Formula; Symmetry; System; lab value; Theory; Remark; net spin moment [μB per atom]
CrWPt₆ intermetallic; P-6m2, hexagonal; -; -; r²SCAN-L; -; 0.39
Ta₂CrGe₃C₆; P3m1, trigonal; in the unit cell of Ta₂TiGe₃C₆; -; DFT (LDA); -; 0.15
TbHO2; P21/m; -; -; TASK; -; 1.50
cobalt nickel nitride Co₄Ni₄N; I4/mmm, tetragonal; +3.6% [001] uniaxial strain; -; rev-vdW-DF2; -; 0.80
CrBrI₂; Ama2, orthorhombic; -; -; hybrid DFT (HSE06); not the ground state; 0.75
Pb₂Cr₃As₂O₂; I-4m2, tetragonal; -2% (001) biaxial strain; -; hybrid DFT (HSE06); doubtful; 0.40
iron aluminum silicide Fe₁₄AlSi; Cmmm, orthorhombic; -; -; HSE12; -; 2.38
V4FeZn; P4/mmm; -; -; DFT (PBEsol); -; 0.01
CMn₂; C2/m, monoclinic; AFM ↑↑↓↓; -; PBEsol+SOC; -; 0.00
RuCo₄NiGa₂ intermetallic; R-3m, rhombohedral; in the unit cell of RuCo₄NiAl₂; -; DFT (r2SCAN); -; 1.00
TiCoNi₂ intermetallic; P4/mmm, tetragonal; +2% (001) biaxial strain; -; DFT (LDA); -; 0.09
TaCoAg2Al4; P4/mmm; -; -; MS-PBEl; -; 0.25
SmZn2Ge2; I4/mmm; on the lattice of SmAg2Ge2; -; PBEsol+SOC; -; 1.18
manganese boride Mn₅B₂; C2/c, monoclinic; -; -; hybrid DFT (HSE06); -; 2.44
Mg₄MnSe₄Te; I-4, tetragonal; -; -; DFT (PBEsol); -; 0.50
VPt2Al4; R-3m; -; -; optB88-vdW; not the ground state; 0.00
lithium osmium fluoride LiOsF₆; R-3, rhombohedral; -; -; DFT (LDA); -; 0.38
VBAsO; P4/nmm; -; -; SCAN+rVV10; -; 0.67
FeCo8; I4/mmm; +0.8% uniaxial strain along [100]; -; DFT (r2SCAN); -; 1.89
Y₂Co₂In intermetallic; P4/mbm, tetragonal; -; -; DFT (r2SCAN); doubtful; 0.35
NbV₃Se₆Te₂; P3m1, trigonal; in the unit cell of NbZr₃Se₆Te₂; -; optPBE-vdW; -; 0.32
Co₄FePtNi₁₂ intermetallic; P-1, triclinic; +2% [100] uniaxial strain; -; DFT (PBEsol); -; 0.97
VF3; Pm-3m; -; -; DFT (r2SCAN); -; 0.50
magnesium chromium oxide MgCr₅O₈; F-43m, cubic; -; -; DFT (r2SCAN); -; 1.14
MnFeCo2Pt6; P21/m; -; -; HISS; not the ground state; 1.45
LuVF6; Fm-3m; -; -; AM05; -; 0.25
W2Fe3As; P63/mmc; -; -; DFT (PBEsol); -; 0.56
MnGa2SbO8; Cmmm; -; -; PBEsol+SOC; -; 0.17
Co5Al; P-62m; at 8 GPa; -; DFT (r2SCAN); -; 1.38
FeCoPd₄Ni₅ intermetallic; Cm, monoclinic; -1.5% (001) biaxial strain; -; DFT (PBEsol); -; 0.84
magnesium cobalt platinum boride MgCoPt₂B; P4/mmm, tetragonal; in the unit cell of MgCoNi₂B; -; DFT (r2SCAN); -; 0.00
cubic perovskite SrFeO3; Pm-3m; -1% biaxial strain in the (111) plane; unstrained SrFeO3 (Pm-3m): saturation moment per atom = 0.7 μB (in a saturating field, 4 K, pulsed-field magnetization along [111]); hybrid DFT (HSE06); -; 0.80